r²SCAN+rVV10 gives RbLi2BO3 (Pnma) an average volume per atom of 11.9 Å3/atom.
r²SCANh predicts that HgAg4Ge2S7 (No. 9) has an average volume per atom of 22.7 Å3/atom. As measured, HgAg4Ge2S7 (Cc) has a volume of 22.32 Å³/atom (diffraction).
optB86b-vdW gives Dy (P63/mmc) an average volume per atom of 30.1 Å3/atom.
HSE predicts that BaPbHf2O6 (R3) has an average volume per atom of 14.5 Å3/atom.
r²SCAN+rVV10 predicts that Au3Ta6VO19 (P63/m) has an average volume per atom of 11.7 Å3/atom.
r²SCAN predicts that Ti4SiN3 (No. 194) has an average volume per atom of 10.9 Å3/atom.
HSE06+D3 predicts that SnSbO2Cl (No. 107) has an average volume per atom of 16.9 Å3/atom.
r²SCAN predicts that intermetallic VCr8 (No. 139) has an average volume per atom of 12.9 Å3/atom.